First-principles data

With DFT (PBE), we obtain for a sheet of AuGaSSe (on the lattice of InGaSSe) (remark: doubtful) a vacuum work function of 5.2 eV. With PET-MAD-S 1.6 (machine-learned potential), we obtain for a sheet of InBiSb₄Te₉ (biaxial strain ε_∥ = -1.6%) a strain energy of 3.617 meV per atom and an average in-plane stress (tensile positive) of -1.169 N/m. Calculations on HfSi2O6 (space group C222) with PBE0@PBE yield a calculated band gap E_g of 7.4 eV. Calculations on α-AlLiO₂ (space group R3̄m) ((0001) biaxial strain, ε = +2%) with r2SCAN+D4 (remark: doubtful; without LO-TO splitting) yield an ω_max(Γ) of 717 cm^-1. With optB88-vdW, we obtain for Ag₃Pt (space group P2/m) (at the lattice parameters of PtCu₃) a DOS within ~0.2 eV of E_F of 0.274 states/eV per atom and an average Fermi velocity of 9.233 10⁵ m/s. Calculations on ordered GeS₀.₅Se₀.₅ (space group Amm2) with HSE06@PBE yield a calculated band gap E_g of 1.1 eV. Measurements on GeS0.5Se0.5 (alloy, Pnma) find a band gap of 1.28 eV (optical absorption). Calculations on V₄BaP₄ (space group Cmce) with DFT (PBE) yield a lattice parameter a of 12.78 Å, a b lattice parameter of 7.155 Å and a lattice parameter c of 7.044 Å. Calculations on Hg₂Cd₄STe₅ (space group P3m1) (+2% strain along [0001], no Poisson relaxation) with DFT-LDA yield a strain energy of 3.062 meV per atom and a uniaxial stress (+ tensile, − compressive) of 1.512 GPa.